δ-WN [P-6m2], +3.6% uniaxial strain along [1-100]; r2SCAN; atomic volume: 10 Å3/atom; vs lab value: unstrained WN (P-6m2): volume 10.23 Å³/atom (diffraction)
trigonal SrLa2Sn3O9 [P-3m1, #164], at 5 GPa; PET-OMat-S (machine-learned potential); atomic volume: 14 Å3/atom